C15b Ni$_5$Zr | BEEF-vdW | magnetic moment: 0.1 μ_B/atom
zinc-blende SZn [#216] | BEEF-vdW | TO phonon frequency at Γ: 252 cm^-1 [experiment: zone-centre TO phonon 273 cm⁻¹ (zincblende, k = 0)]
ISbTe [#12] | r2SCAN | mean atomic volume: 38 Å³ per atom [experiment: volume 34.63 Å³/atom (diffraction)]
chalcopyrite AgGaS$_2$ [#122] | HSE06 | elastic constant C$_{33}$: 78.3 GPa | elastic constant C$_{44}$: 28.9 GPa | elastic constant C$_{66}$: 33.8 GPa [experiment: C33 75.8 GPa (chalcopyrite, Brillouin scattering), C44 24.1 GPa (tetragonal, single crystal, 298 K), C66 30.8 GPa (chalcopyrite, Brillouin scattering)]
perovskite CuF$_3$K [#140] | optB86b-vdW (remark: in its own antiferromagnetic order) | magnetic moment: 0.0 μ_B/atom
GeP$_4$Rb$_4$S$_{12}$ [#15] | PBE+D3 | lattice parameter a: 12.140 Å | length of lattice vector b: 7.985 Å | unit cell dimension c: 23.560 Å | lattice angle β: 100.10 deg
orthorhombic perovskite GaLaO$_3$ | vdW-DF3-opt2 | formation energy from the elements: -2.9 eV/atom
tephroite (Mn$_2$O$_4$Si) | optB88-vdW | formation energy from the elements: -2.2 eV/atom [experiment: formation enthalpy -1730.5 kJ/mol (298 K)]